DFT results

Q: What does PBE give for Mg₂SnSiO₆ (#146) (+3% (0001) biaxial strain) (remark: without LO-TO splitting)?
A: The highest-frequency Γ mode without LO–TO splitting is 641 1/cm.

Task: estimate the MACE-MPA-0+D3(BJ) (machine-learned potential) result for CsLaAu₄O₈ (#82).
Answer: bulk modulus B 100 GPa

Q: What does PBE give for Ti₆Co₈Ni₈Ge₇ (#225)?
A: The a-axis length is 11.36 Å.

Task: estimate the PBE result for HfZrN (#65) (-3.6% (100) biaxial strain).
Answer: a-axis length 7.712 Å, b-axis length 7.408 Å, c-axis lattice parameter 3.162 Å, density ρ 10.43 g/cc, average nearest-neighbor distance 2.206 Å and d_min(Zr–first shell) 2.188 Å

Q: What does PBEsol give for TiVCr2C2 (P4mm)?
A: The cell volume per atom is 10.2 A^3/atom.

Q: What does r2SCAN give for Li5AgTe3 (P-62m)?
A: The density ρ is 3.773 g/cc, the average nearest-neighbor distance is 2.761 Å, the a-axis length is 7.943 Å, the c-axis lattice parameter is 4.232 Å and the mean distance between the Li site and its first-shell neighbors is 3.029 Å.

Task: estimate the PET-OMat-S (machine-learned potential) result for InGaTeSe (#10) (P = 1 GPa).
Answer: cell volume per atom 25.9 A^3/atom

Task: estimate the PBE result for Ni₄AgCuSn₂ (#166) (+1.5% axial strain in the [0001] direction).
Answer: calculated band-gap energy 0.00 eV

Task: estimate the PBEsol result for Tl₂BrI (#123).
Answer: c13 5.16 GPa, c33 47.33 GPa and c44 2.76 GPa

Task: estimate the r2SCAN result for TaSiC2 (Pmm2) (remark: doubtful).
Answer: mean carrier speed at the Fermi energy 3.965 10⁵ m/s

Task: estimate the PBE result for CaCu5-type YCu₅.
Answer: cell volume per atom 15.1 A^3/atom
In experiments on it, the volume is 14.76 Å³/atom (diffraction).

Q: What does r2SCAN give for zinc-blende GaN (+3% (110) biaxial strain)?
A: The cell volume per atom is 11.9 A^3/atom.
Experimentally, unstrained GaN (P63mc) has a volume of 11.52 Å³/atom (diffraction).

Task: estimate the PBEsol result for Si₃Sb₄ (#176) (+3% axial strain in the [11̄00] direction) (remark: doubtful).
Answer: density of electronic states g(E) within roughly 0.4 eV on either side of the Fermi level 0.312 states/eV per atom

Task: estimate the PBE+D3(BJ) result for In₃AlO₆ (#146).
Answer: calculated band-gap energy 1.58 eV

Task: estimate the PBEsol result for Bi₂O₃ (#43) (-1% (010) biaxial strain).
Answer: calculated direct gap Eg,dir 1.840 eV
As measured, unstrained Bi2O3 (β, tetragonal, P-421c) has a band gap of 2.58 eV.

Q: What does PBE give for rock-salt NaI (-0.5% (111) biaxial strain)?
A: The cell volume per atom is 35.1 A^3/atom.
Experiment gives unstrained NaI (Fm-3m) a volume of 33.90 Å³/atom (diffraction).

Q: What does AM05 give for Mg3CdZn2O6 (P3m1) (remark: doubtful: it includes the strain energy of another functional's geometry)?
A: The formation enthalpy is -1.94 eV atom⁻¹.

Q: What does PBE give for Zn₂SO₄ (#13)?
A: The harmonic average of the effective mass of holes over crystal directions is 0.675 m0.

Q: What does r²SCAN+rVV10 give for LaAuAl3 (I4mm) (at 6 GPa)?
A: The cell volume per atom is 19.5 A^3/atom.

Q: What does PET-MAD-S 1.6 (machine-learned potential) give for TaSi4CGe4 (Cm)?
A: The softest optical mode frequency at q = 0 (negative if unstable) is 55.90 1/cm.

Q: What does PBEsol give for SiGe (#156) (+1.2% axial strain in the [112̄0] direction)?
A: The softest optical mode frequency at q = 0 (negative if unstable) is 53.31 1/cm.

Q: What does HSEsol give for a sheet of HfZrSeS3O2 (-2% biaxial strain in its plane)?
A: The calculated band-gap energy is 1.92 eV.

Task: estimate the PBE result for MgCu₂Se₂ (#115).
Answer: cell volume per atom 20.3 A^3/atom

Task: estimate the PBE result for Zn₄GeSiO₈ (#82) (+4.5% axial strain in the [100] direction).
Answer: average electron effective mass 0.29 m0

Q: What does PET-OMat-S (machine-learned potential) give for Mg2TeS (P-4m2)?
A: The cell volume per atom is 28.3 A^3/atom.

Task: estimate the PBE result for Mg6SnZnSe8 (C2/m) (-1% biaxial strain in the (001) plane).
Answer: a-axis length 13.52 Å, b-axis length 7.798 Å, c-axis lattice parameter 6.862 Å, density ρ 4.675 g/cc, average nearest-neighbor distance 2.735 Å and d_min(Se–first shell) 2.702 Å

Q: What does HSE06@PBE give for Ge2SSe (Pmn21) (+2.4% biaxial strain in the (010) plane, other dimensions held)?
A: The calculated band-gap energy is 1.60 eV.
As measured, unstrained Ge2SSe (alloy, Pnma) has a band gap of 1.38 eV (polarised absorption and photoreflectance).

Q: What does PBE give for TiO2-II (Pbcn) (-1% uniaxial strain along [010])?
A: The d_max from Ti to its first coordination shell is 2.112 Å and the mean lateral strain ε_lat is 0.292 %.

Q: What does r2SCAN give for RuCoNi2Si8 (R3m)?
A: The density of electronic states g(E) within roughly 0.4 eV on either side of the Fermi level is 0.246 states/eV per atom.

Q: What does PBE give for BiMn₂VO₇ (#8) (+2% (001) biaxial strain)?
A: The largest local magnetic moment (spin contribution) is 3.620 μ_B, the elastic strain energy is 6.688 meV per atom and the mean in-plane stress (negative in compression) is 4.395 GPa.

Task: estimate the PBEsol result for CoNi3Ge2Si2 (Pm) (+4.5% shear strain between [001] and [010]).
Answer: density of electronic states g(E) within roughly 0.2 eV on either side of the Fermi level 0.293 states/eV per atom, elastic strain energy 8.442 meV per atom and shear stress 4.837 GPa

Q: What does PBE+D3(BJ) give for AlB₃N₄ (#44) (P = 6 GPa)?
A: The a-axis length is 2.619 Å, the b-axis length is 11.84 Å, the c-axis lattice parameter is 4.683 Å, the density ρ is 2.639 g/cc, the average nearest-neighbor distance is 1.491 Å and the d_min(Al–first shell) is 1.654 Å.